| Formula | Space group | System | lab value | Theory | Remark | Result |
|---|---|---|---|---|---|---|
| Heusler YAu2In | Fm-3m | - | - | r2SCAN | - | formation enthalpy -0.78 eV per atom |
| MgScZn | P-62m | - | - | r2SCAN | - | C33 76.51 GPa; C44 70.61 GPa; Hill-averaged Poisson ratio 0.245; longitudinal sound velocity vl (polycrystalline) 5.609 km/s; transverse elastic wave velocity in the polycrystal 3.260 km/s; θD from elastic constants 398.5 K |
| Au2SiS3 | Cc, No. 9 | - | - | evGW0@r²SCAN | - | theoretical minimum vertical band gap 3.275 eV |
| In3Ga2AlP6 | P3m1, No. 156 | - | - | HSE06 | - | theoretical energy gap 1.43 eV |
| CaCu2P2 | P-3m1, No. 164 | - | - | PBEsol | - | volume per atom 16.8 Å^3/atom |
| ordered CdS0.2Te0.8 | I-4, No. 82 | - | - | Stillinger-Weber (force field) | without LO-TO splitting | top zone-centre optical mode 335 cm⁻¹ |
| Zr3Ti3Al2Si | P-62m, No. 189 | - | - | HISS | - | electronic DOS in a window of about ±0.2 eV centered on the Fermi energy 0.519 states/eV per atom |
| ZrRhSb | F-43m | +1.5% biaxial strain in the (110) plane, other dimensions held | - | PBEsol | - | theoretical minimum vertical band gap 1.934 eV |
| molybdenum trioxide | P4/ncc, No. 130 | - | MoO3 (Pnma): volume = 12.69 Å³/atom (diffraction) | r2SCAN | - | volume per atom 13.6 Å^3/atom |
| Zr3AuZn2 | P4mm, No. 99 | - | - | r2SCAN | - | formation enthalpy -0.32 eV per atom |
| ZnRu2B2 | P4/mbm, No. 127 | - | - | r²SCAN+SOC | - | volume per atom 10.2 Å^3/atom |
| CuPd2In3 | P4/mmm | - | - | PBEsol | - | product of resistivity and electron mean free path along the c direction 14.90 10⁻¹⁶ Ω m² |